Simulation summary

Q: What does r2SCAN give for Cu₆InSn in P6̄m2, no. 187?
A: The theoretical density is 9.156 g/cc, the average nearest-neighbor distance ⟨dNN⟩ is 2.604 Å, the cell parameter a is 5.487 Å, the cell length c is 4.277 Å and the average Cu-site bond length (12 nearest neighbors) is 2.693 Å.

Task: estimate the PET-OMat-S (machine-learned potential) result for SbInF₆ in R3̄, no. 148 (on the lattice of SbRhF6) (remark: without LO-TO splitting).
Answer: maximum zone-center phonon frequency (no LO-TO splitting) 517 cm⁻¹

Task: estimate the PBEsol result for Ti₄Fe in I4/m, no. 87 (at 6 GPa).
Answer: V/N 14.2 Å³ per atom

Task: estimate the HSE03 result for KAlF₂Cl₂ in P4/mmm, no. 123.
Answer: lowest q = 0 optical phonon frequency ν_opt (minus sign if imaginary) 106.1 cm⁻¹

Task: estimate the PBEsol result for V2Ru3Zn in P4/mmm (-1.6% uniaxial strain along [001]).
Answer: lowest q = 0 optical phonon frequency ν_opt (minus sign if imaginary) 121.7 cm⁻¹

Task: estimate the PBEsol+DMFT result for Mn₂FeGe in F4̄3m, no. 216.
Answer: maximum long-time d-shell magnetic moment in the paramagnetic phase 2.961 Bohr magnetons and largest instantaneous d-shell magnetic moment 3.249 Bohr magnetons

Q: What does PBEsol give for K₃LaTb₂S₆ in C2/m, no. 12?
A: The mean Tb–neighbor distance (6 nearest neighbors) is 2.756 Å and the mean La–neighbor distance (6 nearest neighbors) is 2.859 Å.

Task: estimate the PBEsol result for ZnNi₂AuN in P4/mmm, no. 123.
Answer: lowest q = 0 optical phonon frequency ν_opt (minus sign if imaginary) 77.12 cm⁻¹, e-ph resistivity at 300 K (I ∥ ab) 49.05 μΩ cm, 300 K lattice-scattering resistivity along c 43.67 μΩ cm, electron-phonon coupling constant λ 0.461 and electron mean free path at 300 K 3.531 nm

Q: What does PBEsol give for HgMg₃Se₃Te in P3m1, no. 156 (-1.2% biaxial strain in the (11-20) plane)?
A: The V/N is 28.0 Å³ per atom.

Q: What does r2SCAN0 give for Al₂NP in R3m, no. 160 (at 5 GPa)?
A: The calculated energy gap is 1.29 eV.

Task: estimate the r2SCAN+SOC result for Zr8ZnCdGa2 in P422.
Answer: mean density of states in a window of roughly ±0.4 eV centred on EF 1.057 states/eV per atom and mixing energy relative to Zr₄ZnGa and Zr₄CdGa in the I422 structure -0.321 meV/atom

Q: What does HISS+SOC give for In₃BP₄ in Pmm2, no. 25?
A: The calculated energy gap is 1.39 eV.

Q: What does MACE-MPA-0 (machine-learned potential) give for BSi₂As in I4̄2d, no. 122 (-0.5% biaxial strain in the (100) plane)?
A: The total energy per atom referenced to zero strain is 0.317 meV/atom and the average in-plane normal stress (+ tensile, − compressive) is -0.626 GPa.

Task: estimate the PBEsol result for Sr2Au3Ga in Pmm2.
Answer: V/N 24.6 Å³ per atom

Q: What does r2SCAN+D3(BJ) give for SO₂ in P2₁2₁2₁, no. 19?
A: The lowest q = 0 optical phonon frequency ν_opt (minus sign if imaginary) is 53.93 cm⁻¹.

Task: estimate the SevenNet-l3i5 (machine-learned potential) result for ScIn₃O₆ in P6̄m2, no. 187.
Answer: polycrystalline shear modulus in the Voigt-Reuss-Hill approximation 51.56 GPa, VRH Young's modulus 138.2 GPa, single-crystal elastic constant C11 227.2 GPa, single-crystal elastic constant C12 149.7 GPa, single-crystal elastic constant C13 86.24 GPa and single-crystal elastic constant C33 208.5 GPa

Q: What does r2SCAN+rVV10 give for Sn₂Se₃ in C2/m, no. 12?
A: The cell parameter a is 6.921 Å, the cell parameter along the b axis is 3.994 Å, the cell length c is 9.687 Å, the theoretical density is 6.055 g/cc, the average nearest-neighbor distance ⟨dNN⟩ is 2.778 Å and the mean Se–neighbor distance (3 nearest neighbors) is 2.802 Å.

Task: estimate the mTASK result for CsLi2P in Pmmn (remark: doubtful).
Answer: orientationally averaged effective hole mass (harmonic average) 0.738 m_0

Q: What does r2SCAN give for TiAg in P3̄m1, no. 164 (2 + 2 superlattice)?
A: The calculated energy gap is 0.00 eV.

Q: What does PET-OMAD-S (machine-learned potential) give for ZrVSi in P4/nmm, no. 129?
A: The V/N is 15.9 Å³ per atom.
Measurements on it find a volume of 16.41 Å³/atom (diffraction).

Task: estimate the PBEsol result for HfZrZn in P6₃/mmc, no. 194.
Answer: lowest q = 0 optical phonon frequency ν_opt (minus sign if imaginary) 55.03 cm⁻¹

Task: estimate the HSE06 result for GeSi₅ in Imm2, no. 44 (+3% uniaxial strain along [001]).
Answer: calculated Eg (direct) 1.758 eV

Q: What does PBEsol give for KLiSe in P6̄m2, no. 187?
A: The lowest q = 0 optical phonon frequency ν_opt (minus sign if imaginary) is 105.8 cm⁻¹, the average electronic part of the relative permittivity is 3.980, the orientationally averaged refractive index in the long-wavelength limit is 1.995 and the optical birefringence (extraordinary minus ordinary) is -0.009.

Task: estimate the r2SCAN result for Pt₄ZnGe₂ in P4/mmm, no. 123.
Answer: theoretical density 15.04 g/cc, average nearest-neighbor distance ⟨dNN⟩ 2.620 Å, cell parameter a 3.964 Å, cell length c 6.961 Å and average Pt-site bond length (12 nearest neighbors) 2.841 Å